## InN, under biaxial strain of +2.4% in the (0001) plane
PBEsol on HSE06 bands+SOC results
electron mobility at 300 K (mean over directions): 5120 cm²/(V s)
electron mobility at 300 K (in the strained plane, on average): 5568 cm²/(V s)
electron mobility at 300 K (normal to the strained plane): 4224 cm²/(V s)
hole mobility at 300 K (mean over directions): 79.39 cm²/(V s)
hole mobility at 300 K (in the strained plane, on average): 50.10 cm²/(V s)
hole mobility at 300 K (normal to the strained plane): 138.0 cm²/(V s)
measured: InN (wurtzite, P63mc): electron mobility = 3200 cm²/(V s) (298 K, low doping); unstrained InN (wurtzite, P63mc): hole mobility = 30 cm²/(V s) (300 K)

## tetragonal B$_{2}$AsSb [P$\bar{4}$m2], under biaxial strain of +1% in the (100) plane
PBEsol on HSE06 bands+SOC results
remark: doubtful
electron mobility at 300 K (mean over directions): 616.0 cm²/(V s)
electron mobility at 300 K (in the strained plane, on average): 685.2 cm²/(V s)
electron mobility at 300 K (normal to the strained plane): 477.5 cm²/(V s)
hole mobility at 300 K (mean over directions): 3235 cm²/(V s)
hole mobility at 300 K (in the strained plane, on average): 2141 cm²/(V s)
hole mobility at 300 K (normal to the strained plane): 5424 cm²/(V s)

## ZnSiN2 [R-3m]
PBEsol on HSE06 bands+SOC results
remark: doubtful
electron mobility at 300 K (mean over directions): 141.5 cm²/(V s)
electron mobility at 300 K (in the basal plane): 137.2 cm²/(V s)
electron mobility at 300 K (along c): 150.1 cm²/(V s)
electron mobility at 300 K (in the strained plane, on average): 143.7 cm²/(V s)
electron mobility at 300 K (normal to the strained plane): 137.2 cm²/(V s)
hole mobility at 300 K (mean over directions): 57.96 cm²/(V s)

## rhombohedral AlBNAs [R3m], under biaxial strain of -1% in the (0001) plane
PBEsol on HSE06 bands+SOC results
electron mobility at 300 K (mean over directions): 403.2 cm²/(V s)
electron mobility at 300 K (in the strained plane, on average): 375.6 cm²/(V s)
electron mobility at 300 K (normal to the strained plane): 458.6 cm²/(V s)

## sphalerite (ZnS), under biaxial strain of -1.2% in the (001) plane
PBEsol on HSE06 bands+SOC results
electron mobility at 300 K (mean over directions): 469.8 cm²/(V s)
electron mobility at 300 K (in the strained plane, on average): 468.8 cm²/(V s)
electron mobility at 300 K (normal to the strained plane): 471.7 cm²/(V s)
hole mobility at 300 K (mean over directions): 58.61 cm²/(V s)
hole mobility at 300 K (in the strained plane, on average): 60.37 cm²/(V s)
hole mobility at 300 K (normal to the strained plane): 55.08 cm²/(V s)
measured: unstrained ZnS (cubic, F-43m): hole mobility = 0.001 m²/(V s), or 10 cm²/(V s) (298 K); unstrained ZnS (zincblende, F-43m): electron mobility = 165 cm²/(V s) (300 K, intrinsic)

## ZnSe, under biaxial strain of -1.6% in the (001) plane
PBEsol on HSE06 bands+SOC results
electron mobility at 300 K (mean over directions): 821.0 cm²/(V s)
electron mobility at 300 K (in the strained plane, on average): 823.7 cm²/(V s)
electron mobility at 300 K (normal to the strained plane): 815.6 cm²/(V s)
hole mobility at 300 K (mean over directions): 101.0 cm²/(V s)
hole mobility at 300 K (in the strained plane, on average): 112.2 cm²/(V s)
hole mobility at 300 K (normal to the strained plane): 78.73 cm²/(V s)
measured: unstrained ZnSe (F-43m): electron mobility = 600 cm²/(V s) (295 K); unstrained ZnSe (zincblende, F-43m): hole mobility = 28 cm²/(V s) (300 K, intrinsic)

## cubic BAs [F-43m], +1.6% uniaxial strain along [001]
PBEsol on HSE06 bands+SOC results
electron mobility at 300 K (mean over directions): 1619 cm²/(V s)
electron mobility at 300 K (along the stress): 2258 cm²/(V s)
electron mobility at 300 K (across the stress, on average): 1299 cm²/(V s)
hole mobility at 300 K (mean over directions): 4301 cm²/(V s)
hole mobility at 300 K (along the stress): 4460 cm²/(V s)
hole mobility at 300 K (across the stress, on average): 4222 cm²/(V s)

## AlSb, ε_[001] = +3%, uniaxial
PBEsol on HSE06 bands+SOC results
electron mobility at 300 K (mean over directions): 436.6 cm²/(V s)
electron mobility at 300 K (along the stress): 587.3 cm²/(V s)
electron mobility at 300 K (across the stress, on average): 361.3 cm²/(V s)
hole mobility at 300 K (mean over directions): 1024 cm²/(V s)
hole mobility at 300 K (along the stress): 692.8 cm²/(V s)
hole mobility at 300 K (across the stress, on average): 1189 cm²/(V s)
measured: unstrained AlSb (ZnS type, F-43m): hole mobility = 420 cm²/(V s); unstrained AlSb (cubic, F-43m): electron mobility = 200 cm²/(V s) (300 K)

## rock salt BaTe [Fm$\bar{3}$m], ε_[110] = +1.5%, uniaxial
PBEsol on HSE06 bands+SOC results
remark: doubtful
electron mobility at 300 K (mean over directions): 55.45 cm²/(V s)
electron mobility at 300 K (along the stress): 55.23 cm²/(V s)
electron mobility at 300 K (across the stress, on average): 55.56 cm²/(V s)
hole mobility at 300 K (mean over directions): 40.02 cm²/(V s)
hole mobility at 300 K (along the stress): 36.15 cm²/(V s)
hole mobility at 300 K (across the stress, on average): 41.95 cm²/(V s)

## rutile GeO$_{2}$, under biaxial strain of +1.5% in the (001) plane
PBEsol on HSE06 bands+SOC results
electron mobility at 300 K (mean over directions): 348.4 cm²/(V s)
electron mobility at 300 K (in the strained plane, on average): 309.8 cm²/(V s)
electron mobility at 300 K (normal to the strained plane): 425.8 cm²/(V s)

## 1T-SnSSe
PBEsol on HSE06 bands+SOC results
electron mobility at 300 K (mean over directions): 99.00 cm²/(V s)
electron mobility at 300 K (in the basal plane): 97.06 cm²/(V s)
electron mobility at 300 K (along c): 102.9 cm²/(V s)
electron mobility at 300 K (in the strained plane, on average): 97.06 cm²/(V s)
electron mobility at 300 K (normal to the strained plane): 102.9 cm²/(V s)
hole mobility at 300 K (mean over directions): 17.98 cm²/(V s)

## rutile SnO$_{2}$
PBEsol on HSE06 bands+SOC results
electron mobility at 300 K (mean over directions): 338.8 cm²/(V s)
electron mobility at 300 K (in the basal plane): 290.2 cm²/(V s)
electron mobility at 300 K (along c): 435.9 cm²/(V s)
electron mobility at 300 K (in the strained plane, on average): 290.2 cm²/(V s)
electron mobility at 300 K (normal to the strained plane): 435.9 cm²/(V s)
measured: electron mobility = 255 cm²/(V s) (cassiterite, lattice mobility), electron mobility = 250 cm²/(V s) (n-type), electron mobility = 260 cm²/(V s)

## wurtzite ZnO [P63mc], -1% biaxial strain in the (0001) plane
PBEsol on HSE06 bands+SOC results
electron mobility at 300 K (mean over directions): 311.3 cm²/(V s)
electron mobility at 300 K (in the strained plane, on average): 327.4 cm²/(V s)
electron mobility at 300 K (normal to the strained plane): 279.1 cm²/(V s)
measured: unstrained ZnO (zincite, P63mc): electron mobility = 200 cm²/(V s) (lattice mobility)

## trigonal GaInScN$_{3}$ [P3m1]
PBEsol on HSE06 bands+SOC results
electron mobility at 300 K (mean over directions): 270.7 cm²/(V s)
electron mobility at 300 K (in the basal plane): 259.6 cm²/(V s)
electron mobility at 300 K (along c): 293.0 cm²/(V s)
hole mobility at 300 K (mean over directions): 80.95 cm²/(V s)
hole mobility at 300 K (in the basal plane): 69.37 cm²/(V s)
hole mobility at 300 K (along c): 104.1 cm²/(V s)

## trigonal AlScYN$_{3}$ [P3m1], under biaxial strain of -3% in the (0001) plane
PBEsol on HSE06 bands+SOC results
electron mobility at 300 K (mean over directions): 513.4 cm²/(V s)
electron mobility at 300 K (in the strained plane, on average): 511.4 cm²/(V s)
electron mobility at 300 K (normal to the strained plane): 517.5 cm²/(V s)
hole mobility at 300 K (mean over directions): 262.8 cm²/(V s)
hole mobility at 300 K (in the strained plane, on average): 176.2 cm²/(V s)
hole mobility at 300 K (normal to the strained plane): 436.0 cm²/(V s)

## wurtzite CdS [P6$_{3}$mc]
PBEsol on HSE06 bands+SOC results
electron mobility at 300 K (mean over directions): 385.2 cm²/(V s)
electron mobility at 300 K (in the basal plane): 394.4 cm²/(V s)
electron mobility at 300 K (along c): 366.6 cm²/(V s)
hole mobility at 300 K (mean over directions): 25.58 cm²/(V s)
hole mobility at 300 K (in the basal plane): 28.25 cm²/(V s)
hole mobility at 300 K (along c): 20.24 cm²/(V s)
measured: electron mobility = 0.034 m²/(V s) (300 K, intrinsic), electron mobility = 265 cm²/(V s) (in the basal plane, 295 K, drift mobility, time of flight), electron mobility = 250 cm²/(V s) (295 K), hole mobility = 50 cm²/(V s) (wurtzite, 300 K), hole mobility = 15 cm²/(V s) (in the basal plane, 295 K, drift mobility, time of flight), hole mobility = 0.005 m²/(V s) (300 K, pure)

## wurtzite SiC
PBEsol on HSE06 bands+SOC results
electron mobility at 300 K (mean over directions): 1572 cm²/(V s)
electron mobility at 300 K (in the basal plane): 1294 cm²/(V s)
electron mobility at 300 K (along c): 2128 cm²/(V s)
electron mobility at 300 K (in the strained plane, on average): 1711 cm²/(V s)
electron mobility at 300 K (normal to the strained plane): 1294 cm²/(V s)
hole mobility at 300 K (mean over directions): 133.8 cm²/(V s)
measured: SiC (4H, P63mc): electron mobility = 1000 cm²/(V s) (in the basal plane), electron mobility = 0.1 m²/(V s) (along c); SiC (6H, P63mc): electron mobility = 400 cm²/(V s) (300 K, drift mobility, purest material); SiC (phase not stated): hole mobility = 40 cm²/(V s) (300 K, drift mobility, purest material)

## InP
PBEsol on HSE06 bands+SOC results
electron mobility at 300 K (mean over directions): 3695 cm²/(V s)
electron mobility at 300 K (along the stress): 3695 cm²/(V s)
electron mobility at 300 K (across the stress, on average): 3695 cm²/(V s)
hole mobility at 300 K (mean over directions): 170.4 cm²/(V s)
hole mobility at 300 K (along the stress): 170.4 cm²/(V s)
hole mobility at 300 K (across the stress, on average): 170.4 cm²/(V s)
measured: electron mobility = 4600 cm²/(V s) (cubic, -43m, 300 K, undoped), hole mobility = 150 cm²/(V s) (zincblende, 298 K)

## B1 MgSe
PBEsol on HSE06 bands+SOC results
electron mobility at 300 K (mean over directions): 146.8 cm²/(V s)
hole mobility at 300 K (mean over directions): 23.68 cm²/(V s)

## GaAs, pressure: 8 GPa
PBEsol on HSE06 bands+SOC results
electron mobility at 300 K (mean over directions): 303.1 cm²/(V s)
hole mobility at 300 K (mean over directions): 553.2 cm²/(V s)
measured: GaAs (F-43m) at ambient pressure: hole mobility = 400 cm²/(V s) (bulk); GaAs (ZnS type, F-43m) at ambient pressure: electron mobility = 8500 cm²/(V s)

## MgO
PBEsol on HSE06 bands+SOC results
electron mobility at 300 K (mean over directions): 295.2 cm²/(V s)
measured: electron mobility = 10 cm²/(V s) (rocksalt, 300 K, Hall mobility)

## tetragonal ordered AlAs$_{0.5}$Sb$_{0.5}$ [P$\bar{4}$m2], under biaxial strain of +2% in the (001) plane
PBEsol on HSE06 bands+SOC results
electron mobility at 300 K (mean over directions): 1365 cm²/(V s)
electron mobility at 300 K (in the strained plane, on average): 1351 cm²/(V s)
electron mobility at 300 K (normal to the strained plane): 1393 cm²/(V s)
hole mobility at 300 K (normal to the strained plane): 361.6 cm²/(V s)

## rock salt MgS
PBEsol on HSE06 bands+SOC results
electron mobility at 300 K (mean over directions): 140.1 cm²/(V s)

## rhombohedral ordered Sc$_{0.5}$In$_{0.5}$N [R$\bar{3}$m], under biaxial strain of +2.4% in the (10$\bar{1}$0) plane
PBEsol on HSE06 bands+SOC results
remark: doubtful
electron mobility at 300 K (mean over directions): 121.8 cm²/(V s)
electron mobility at 300 K (in the strained plane, on average): 126.5 cm²/(V s)
electron mobility at 300 K (normal to the strained plane): 112.5 cm²/(V s)
hole mobility at 300 K (mean over directions): 155.5 cm²/(V s)
hole mobility at 300 K (in the strained plane, on average): 87.52 cm²/(V s)
hole mobility at 300 K (normal to the strained plane): 291.5 cm²/(V s)

## trigonal AlBP$_{2}$ [P3m1]
PBEsol on HSE06 bands+SOC results
electron mobility at 300 K (mean over directions): 608.3 cm²/(V s)
electron mobility at 300 K (in the basal plane): 543.7 cm²/(V s)
electron mobility at 300 K (along c): 737.5 cm²/(V s)
electron mobility at 300 K (along the stress): 543.7 cm²/(V s)
electron mobility at 300 K (across the stress, on average): 640.6 cm²/(V s)
hole mobility at 300 K (mean over directions): 270.1 cm²/(V s)

## CdTe, pressure: 2 GPa
PBEsol on HSE06 bands+SOC results
electron mobility at 300 K (mean over directions): 1340 cm²/(V s)
hole mobility at 300 K (mean over directions): 124.1 cm²/(V s)
measured: CdTe (F-43m) at ambient pressure: electron mobility = 1000 cm²/(V s) (298 K), hole mobility = 100 cm²/(V s) (295 K)

## B1 SrTe, pressure: 2 GPa
PBEsol on HSE06 bands+SOC results
electron mobility at 300 K (mean over directions): 88.86 cm²/(V s)
hole mobility at 300 K (mean over directions): 69.43 cm²/(V s)

## alpha-MgH$_{2}$, ε_[110] = +0.5%, uniaxial
PBEsol on HSE06 bands+SOC results
electron mobility at 300 K (mean over directions): 219.7 cm²/(V s)
electron mobility at 300 K (along the stress): 248.1 cm²/(V s)
electron mobility at 300 K (across the stress, on average): 205.5 cm²/(V s)

## δ-HAlO$_{2}$ [Pmn2$_{1}$], under biaxial strain of +3% in the (001) plane
PBEsol on HSE06 bands+SOC results
electron mobility at 300 K (mean over directions): 205.6 cm²/(V s)
electron mobility at 300 K (in the strained plane, on average): 216.2 cm²/(V s)
electron mobility at 300 K (normal to the strained plane): 184.6 cm²/(V s)

## trigonal HfSiC$_{2}$ [P3m1], ε_[1$\bar{1}$00] = -1.6%, uniaxial
PBEsol on HSE06 bands+SOC results
remark: doubtful
electron mobility at 300 K (mean over directions): 556.2 cm²/(V s)
electron mobility at 300 K (along the stress): 773.9 cm²/(V s)
electron mobility at 300 K (across the stress, on average): 447.3 cm²/(V s)

## GaAlN2 [R3m], -1.6% biaxial strain in the (0001) plane
PBEsol on HSE06 bands+SOC results
electron mobility at 300 K (mean over directions): 1113 cm²/(V s)
electron mobility at 300 K (in the strained plane, on average): 1037 cm²/(V s)
electron mobility at 300 K (normal to the strained plane): 1265 cm²/(V s)
hole mobility at 300 K (mean over directions): 59.53 cm²/(V s)
hole mobility at 300 K (in the strained plane, on average): 82.16 cm²/(V s)
hole mobility at 300 K (normal to the strained plane): 14.27 cm²/(V s)
measured: Al0.5Ga0.5N (alloy, P63mc): electron mobility = 74 cm²/(V s) (film, 4.4e+18 carriers per cm³, n-type, Si-In co-doped); Al0.5Ga0.5N (alloy, wurtzite, P63mc): hole mobility = 2.7 cm²/(V s) (film, 2.2e+17 carriers per cm³, p-type, Mg-doped, on AlN/sapphire template)

## tetragonal ordered Ga$_{0.25}$Al$_{0.75}$N [I$\bar{4}$2m], under biaxial strain of -4.5% in the (100) plane
PBEsol on HSE06 bands+SOC results
electron mobility at 300 K (mean over directions): 443.6 cm²/(V s)
electron mobility at 300 K (in the strained plane, on average): 423.6 cm²/(V s)
electron mobility at 300 K (normal to the strained plane): 483.7 cm²/(V s)
hole mobility at 300 K (mean over directions): 44.76 cm²/(V s)
hole mobility at 300 K (in the strained plane, on average): 53.05 cm²/(V s)
hole mobility at 300 K (normal to the strained plane): 28.17 cm²/(V s)
measured: Ga0.25Al0.75N (alloy, P63mc): electron mobility = 26 cm²/(V s) (film, 5.6e+18 carriers per cm³, n-type, Si-doped)